First-principles data

PET-OMAD-S+D3(BJ) (machine-learned potential) run on Cs2Sn2Cl3I3 (space group Pmmm) finished: bulk modulus = 22 GPa
r2SCAN run on Si7C (space group C2/m), biaxially strained by +2.25% in the (001) plane, cell otherwise fixed finished: density of states within about 0.4 eV of the Fermi level = 0.060 states/eV per atom, energy relative to the unstrained cell = 14.04 meV/atom, mean in-plane stress, positive in tension = 5.494 GPa
PBEsol run on CdBe4S5 (space group R3m) finished: density = 3.206 g/cm³, mean distance to the nearest neighbour = 2.125 Å, lattice constant a = 3.525 Å, lattice constant c = 44.57 Å, mean distance from the Be site to its 4 nearest neighbours = 2.129 Å
PBE run on cubic silver tantalate finished: electron effective mass = 0.34 electron masses
SevenNet-l3i5 (machine-learned potential) run on CuMnAs (space group Pmm2), +0.5% biaxial strain parallel to (001) finished: energy relative to the unstrained cell = 0.230 meV/atom, mean in-plane stress, positive in tension = 0.498 GPa
r2SCAN run on HfTaTi2O8 (space group Pmmm), +1% biaxial strain parallel to (001) finished: volume = 11.6 Å³ per atom
PBEsol+D3(BJ) run on Zn2PI, nanosheet, fixed Zn2PBr cell (remark: doubtful) finished: ionization energy = 3.52 eV
HSE06@PBE run on tungsten sulfoselenide (WSeS) (space group P-6m2) finished: computed band gap = 0.99 eV; vs measured: WSeS (P3m1): optical gap 1.9 eV (film, 1 layer, 0 K, photoluminescence)
HSE06@PBE run on KMgP (space group P4/nmm) finished: computed band gap = 2.59 eV
PET-OMat-S+D3(BJ) (machine-learned potential) run on indium(I) iodide (InI) (space group Cmcm), under uniaxial strain of +1.6% in the [010] direction finished: volume = 36.1 Å³ per atom; vs measured: unstrained InI (Cmcm): volume 37.20 Å³/atom (diffraction)
GFN1-xTB (tight binding) run on Mo4SSe7 (space group Pm), +1.5% biaxial strain in the (001) plane, other dimensions held (remark: doubtful: it relaxed to a cell whose proportions differ from the given one's by over 8%) finished: computed band gap = 0.78 eV
PBEsol run on LiHfZr2 (space group Pmm2), pressure: 3 GPa finished: longest distance from Hf to its first shell of neighbours = 3.163 Å, change in volume = -3.853 %
Stillinger-Weber (force field) run on ordered Hg0.5Zn0.5Se (space group P3m1), pressure: 1 GPa finished: volume = 24.9 Å³ per atom
PBEsol run on ReRu (space group R-3m) finished: volume = 14.0 Å³ per atom
r2SCAN run on MgPbF6 (space group P4/mmm), pressure: 4.5 GPa finished: lattice constant a = 4.099 Å, lattice constant c = 7.926 Å, density = 4.309 g/cm³, mean distance to the nearest neighbour = 2.011 Å, shortest distance from Pb to its first shell of neighbours = 2.000 Å, longest distance from Pb to its first shell of neighbours = 2.049 Å
PBE run on ordered Mg0.75Hg0.25O (space group Cmmm), -2.25% biaxial strain parallel to (100) finished: volume = 10.8 Å³ per atom